Simulation summary

## MnFeCoPd (Amm2)
PBEsol results
net spin moment: 2.18 Bohr magnetons per atom

## ReSe4Sn (P3m1), at 2 GPa
rev-vdW-DF2 results
lattice constant a: 3.660 Å
cell parameter along the c axis: 11.59 Å
crystallographic density Dx: 7.664 g/cc
mean nearest-neighbour (NN) spacing: 2.619 Å
shortest Sn–neighbor distance in the first coordination shell: 2.683 Å
longest Sn bond length in the first coordination shell: 2.692 Å

## O8Rb2ScTa2 (P4/mmm)
r2SCAN results
remark: doubtful: it includes the strain energy of another functional's geometry
E_f: -2.55 eV per atom

## Fe4MgNiO8 (R3m)
PBE results
remark: doubtful
net spin moment: 0.84 Bohr magnetons per atom
experiment: Fe4MgNiO8 (alloy, Fd-3m): saturation moment per atom 0.2132 μB (nanostructure, 5 K, SQUID saturation magnetization)

## MoN2Ta (P-6m2)
MACE-MPA-0 (machine-learned potential) results
lowest zone-center optical phonon frequency (negative if imaginary): 141.8 cm^-1

## MoTa2VO8 (Cm), +1% biaxial strain in the (001) plane
r2SCAN results
electronic density of states near the Fermi level (within about 0.4 eV): 0.234 states/eV per atom
spin polarisation near the Fermi level: -4.47 %
maximum site-projected spin moment: 1.564 μB

## Mo2ReS8V (P-6m2)
LDA results
net spin moment: 0.00 Bohr magnetons per atom

## BeGeMn2O4 (C222_1)
r2SCAN results
net spin moment: 0.00 Bohr magnetons per atom